DFT results

Q: What does LAK give for BaHF (space group F-43m)?
A: The lowest optical-branch frequency at the BZ center (negative for an imaginary mode) is 193.5 cm^-1.

Q: What does DFT (PBE) give for HfZrTi2S8 (space group Pm) (remark: doubtful: it includes the strain energy of another functional's geometry)?
A: The E$_{form}$ is -1.4 eV per atom.

Task: estimate the DFT-LDA result for monoclinic ordered In$_2$S$_{2.5}$Se$_{0.5}$ (space group C2, No. 5).
Answer: smallest first-neighbour distance of indium 2.522 Å and maximum distance from In to its first-shell neighbors 2.742 Å

Q: What does DFT (PBEsol) give for orthorhombic Zr$_3$CN$_2$ (space group Immm, No. 71)?
A: The density of states within about 0.2 eV of the Fermi energy is 0.293 states/eV per atom.

Task: estimate the DFT (r2SCAN) result for orthorhombic Mn$_2$VTiB$_2$ (space group Fmm2, No. 42) (shear strain of +3% between the [010] and [100] directions).
Answer: net magnetization 0.5 Bohr magnetons per atom

Task: estimate the PBEsol+D3 result for trigonal HgMg$_2$PAs (space group P3m1, No. 156) (remark: doubtful: it includes the strain energy of another functional's geometry).
Answer: E$_{form}$ -0.4 eV per atom

Q: What does PET-OMat-S+D3(BJ) (machine-learned potential) give for trigonal ordered GaP$_{0.5}$As$_{0.5}$ (space group P3m1, No. 156) (P3m1 atomic arrangement with 17% mixed pairs)?
A: The V/N is 22 Å^3/atom.

Q: What does DFT (PBE) give for orthorhombic NiCo$_2$B (space group Pnma, No. 62)?
A: The maximum local spin moment is 1.190 μ_B.

Task: estimate the DFT (PBEsol) result for rhombohedral FeLaO$_3$ (space group R$\bar{3}$c, No. 167) (AFM, alternating (0001) planes) (remark: doubtful).
Answer: calculated E$_g$^dir 0.442 eV

Q: What does LDA (VWN) give for tetragonal CoMn (space group P4/mmm, No. 123) ((110)-plane biaxial strain: -2%)?
A: The net magnetization is 0.3 Bohr magnetons per atom.

Q: What does SevenNet-l3i5 (machine-learned potential) give for cubic RhKRbF$_6$ (space group F$\bar{4}$3m, No. 216) (-1.5% uniaxial deformation along [001])?
A: The V/N is 18 Å^3/atom.

Task: estimate the hybrid DFT (HSE06) result for orthorhombic CuCsO$_2$ (space group Cmcm, No. 63) ((001)-plane biaxial strain: +1.5%).
Answer: calculated band gap 3.0 eV

Task: estimate the vdW-DF-C09 result for trigonal NiCoRuSi$_6$ (space group P3m1, No. 156) (-2.25% strain along the [0001] axis, no transverse cell relaxation).
Answer: density of states within about 0.2 eV of the Fermi energy 0.355 states/eV per atom

Q: What does DFT (PBE) give for monoclinic NbTaO$_5$ (space group P2$_1$/m, No. 11) ((001)-plane biaxial strain: -0.8%)?
A: The lattice parameter a is 3.918 Å, the length of lattice vector b is 3.825 Å, the c-axis lattice parameter is 13.16 Å, the density is 5.960 g/cc, the avg. NN distance r$_{NN}$ is 1.892 Å and the smallest first-neighbour distance of niobium is 1.799 Å.

Task: estimate the EAM (force field) result for B2 MgPd.
Answer: V/N 18 Å^3/atom
When it is measured, the volume is 15.19 Å³/atom (diffraction).

Q: What does DFT-LDA give for HfCrN (space group Cmmm) (+3.38% shear strain between [100] and [001])?
A: The density of states within about 0.2 eV of the Fermi energy is 0.900 states/eV per atom and the maximum local spin moment is 0.000 μ_B.

Q: What does PET-OMAD-S (machine-learned potential) give for orthorhombic Ta$_2$LiRbO$_6$ (space group Pmm2, No. 25) (+1% uniaxial deformation along [100])?
A: The elastic strain energy is 1.254 meV/atom and the uniaxial stress (tension positive) is 3.240 GPa.

Q: What does DFT (PBE) give for orthorhombic ordered Hf$_{0.25}$Zr$_{0.75}$O$_2$ (space group Pmm2, No. 25) ((100)-plane biaxial strain: +0.8%)?
A: The maximum distance from Hf to its first-shell neighbors is 2.076 Å and the ε$_⊥$ (normal to the (100) plane) is -0.629 %.

Q: What does r²SCAN+D3(BJ) give for Cu2CdSnO4 (space group I4mm) (at 5 GPa)?
A: The V/N is 12 Å^3/atom.

Task: estimate the DFT (PBE) result for LiCoF4 (space group I41/amd).
Answer: V/N 13 Å^3/atom
In the lab, LiCoF4 (P21/c) shows a volume of 10.61 Å³/atom (diffraction).

Task: estimate the DFT (PBEsol) result for orthorhombic Zr$_2$HfMg (space group Pmm2, No. 25) (at a pressure of 2 GPa).
Answer: lattice parameter a 3.041 Å, length of lattice vector b 5.138 Å, c-axis lattice parameter 5.469 Å, density 7.487 g/cc, avg. NN distance r$_{NN}$ 3.041 Å and smallest first-neighbour distance of zirconium 3.041 Å

Q: What does DFT (PBEsol) give for orthorhombic Mg$_3$Se$_2$S (space group Cmc2$_1$, No. 36) ((010)-plane biaxial strain: +1%)?
A: The V/N is 25 Å^3/atom.

Task: estimate the PBE0 result for cubic Ag$_2$Se (space group Pn$\bar{3}$m, No. 224).
Answer: calculated E$_g$^dir 3.019 eV
Experimentally, Ag2Se (P212121) has a band gap of 0.15 eV.

Task: estimate the PET-MAD-S 1.6 (machine-learned potential) result for K2Be2AsSb (space group P-6m2).
Answer: lowest optical-branch frequency at the BZ center (negative for an imaginary mode) 54.08 cm^-1